According to r2SCAN+rVV10, MgZnSe2 [P-4m2] has a density of 4.25 g/cm³, an energy above competing phases of 30 meV/atom and a cohesive energy of 3.35 eV/atom. At the r2SCAN+rVV10 level, the (11-20) surface of B82-Zr2Al [P63/mmc] shows a surface energy of 2.0 J/m2. According to r2SCAN+rVV10, the (211) surface of Cu2ZnGeTe4 [I-42m] has a surface energy of 0.5 J/m2. According to a search for surface states (r2SCAN), ZrCuSiAs-type LaZnAsO [P4/nmm] has a theoretical reach of empty surface states into the gap of 0.00 eV, a theoretical reach of filled surface states into the gap of 0.19 eV and a theoretical part of the gap that surface states fill of 0.19 eV. According to DFT-r2SCAN, Tm3Mg2Al [Cmmm, orthorhombic] has a formation energy of -0.2 eV/atom. According to DFT-r2SCAN, ZrTe4 [P21/m, monoclinic] has a theoretical band gap of 0.4 eV. According to r2SCAN+U, beta-Gd2Mo3O12 [P-421m, tetragonal] has a formation energy of -2.6 eV/atom. At the r2SCAN+rVV10 level, SrIr [R-3m, rhombohedral] shows a net magnetic moment of 0.0 μB/atom. At the r2SCAN+rVV10 level, pyrite-type Ir3Te8 [R-3, rhombohedral] shows a bulk modulus of 80 GPa. At the DFT-r2SCAN level, the half-Heusler MgPdSb (3 1 1) surface shows a surface energy of 1.0 J/m2. At the r2SCAN+rVV10 level, Li2In2SiS6 [Cc, monoclinic] shows a density of 3.21 g/cm³, an energy above competing phases of -16 meV/atom and a cohesive energy of 3.93 eV/atom. As measured, it has a density of 3.203 g/cm³ (monoclinic, calculated from X-ray cell). At the DFT-r2SCAN level, the SrHf2N3 (0001) surface [P-3m1, trigonal] shows a work function of 3.3 eV. According to DFT-r2SCAN, Ba2ZnGe2OS6 [P-421m, tetragonal] has a bulk modulus of 46 GPa. According to r2SCAN+rVV10, the (112) surface of Al4GeSb2Se [I-42m] (remark: may be polar) has a surface energy of 0.8 J/m2. At the DFT-r2SCAN level, Cu2SiTeS2 [Imm2, orthorhombic] shows a volume of 20 Å³/atom. According to DFT-r2SCAN, Cu2CoO5 [C2/c] has a largest atomic moment of 0.83 μB, a magnetisation of 0.00 T and a lead of parallel spins over the best other order of -23 meV per magnetic atom. At the HSE06, as a correction to r2SCAN level, the (100) surface of AlVMoO7 [Pnma] shows an electron affinity by HSE06 of 5.90 eV and an ionisation energy by HSE06 of 9.76 eV. At the r2SCAN+rVV10, from the elastic constants level, NaCdBi [Pnma, orthorhombic] shows a longitudinal sound speed of a polycrystal of 2.69 km/s, a shear sound speed of a polycrystal of 1.38 km/s and a Debye temperature from the elastic constants of 150 K. According to DFT-r2SCAN, the CaPd2Al3 (30-31) surface [P6/mmm, hexagonal] has a surface energy of 1.3 J/m2. According to DFT-r2SCAN, SrZnAl [Pnma] has a net magnetic moment of 0.0 μB/atom. At the DFT-r2SCAN level, the (101) surface of TiAuAl2 [P4/mmm] shows a surface energy of 1.8 J/m2. At the DFT-r2SCAN level, the SrRhGa4Ge2 (0 0 1) surface [P4/mmm, tetragonal] shows an adsorption energy of whole N2 in r2SCAN of -0.19 eV. According to DFT-r2SCAN, Si_i in La2NiGa [P21/m, monoclinic] has a change of the cell's net moment with one Si atom added of 0.00 μB. According to DFT-r2SCAN, Hf36F [P3m1, trigonal] (treated as non-magnetic) has a density of 13.13 g/cm³, a cohesive energy of 6.30 eV/atom and a states at Fermi level of 0.638 per eV per atom. According to r2SCAN+rVV10, neutral V_Se in BiAlSe3 [Ama2, orthorhombic] (Se-rich) has a formation energy of 2.6 eV. At the r2SCAN+U ΔSCF, scaled to measurement level, CaMgS2 [R-3m, rhombohedral] shows an estimated energy of Ce³⁺'s lowest 4f-5d absorption of 2.69 eV. According to DFT-r2SCAN, Th5Ge3 [P63/mcm, hexagonal] has a formation energy of -0.6 eV/atom. According to DFT-HSE06, Bi8NiGe7Se20 [P3m1, trigonal] has a theoretical band gap of 0.9 eV. At the r2SCAN+rVV10 level, the ZnSb2F8 (2 0 1) surface [C2/m, monoclinic] shows a surface energy of 0.4 J/m2. According to DFT-r2SCAN, CaF2-type PtGa2 has a density of 10.63 g/cm³, an energy above competing phases of -44 meV/atom, a cohesive energy of 4.42 eV/atom and a states at Fermi level of 0.36 per eV per atom. At the r2SCAN+rVV10 level, Sr5Sb3 [P63/mcm, hexagonal] shows a volume of 36 Å³/atom. In the lab, Sr5Sb3 (Pnma) shows a volume of 36.32 Å³/atom (130 K, diffraction). At the DFT-HSE06 level, Ag2MgGeS4 [Pc, monoclinic] shows a theoretical band gap of 2.6 eV.